We ran AM05 on hexagonal close-packed elemental ruthenium (ε_[1$\bar{1}$00] = +1%, uniaxial) and found that its computed bandgap is 0.00 eV. Experiment gives unstrained Ru (P63/mmc) a band gap of 0 eV (a metal, no gap).
We ran BEEF-vdW on Zr6Nb [R-3] and found that its density of states N(E) averaged over approximately E$_F$ ± 0.2 eV is 1.469 states/eV per atom.
When MgAgCaSi$_2$ [I$\bar{4}$m2, tetragonal] is calculated with HISS, the density of states N(E) averaged over approximately E$_F$ ± 0.2 eV is 0.153 states/eV per atom, the G$_{VRH}$ is 48.29 GPa, the aggregate Young's modulus Y (VRH) is 117.0 GPa, the elastic stiffness c11 is 122.6 GPa, the elastic stiffness c12 is 33.56 GPa and the elastic stiffness c13 is 36.34 GPa.
When La4Au3Li [P4/mmm] is calculated with DFT (PBEsol), the lowest optical-branch frequency at the BZ center (negative for an imaginary mode) is 28.24 1/cm.
When BaPbIn2N2 [Imma] is calculated with DFT (PBEsol) (remark: without LO-TO splitting), the maximum zone-center phonon frequency (no LO-TO splitting) is 558 1/cm.
When Ti$_5$S$_4$ [I4/m, tetragonal] is calculated with DFT (r2SCAN), the cell volume per atom is 16.5 A^3/atom.
When FeMnNb [Imma, orthorhombic] is calculated with hybrid DFT (HSE06), the computed bandgap is 0.00 eV.
When HgBaKAs [F$\bar{4}$3m, cubic] is calculated with hybrid DFT (HSE06), the computed bandgap is 1.15 eV.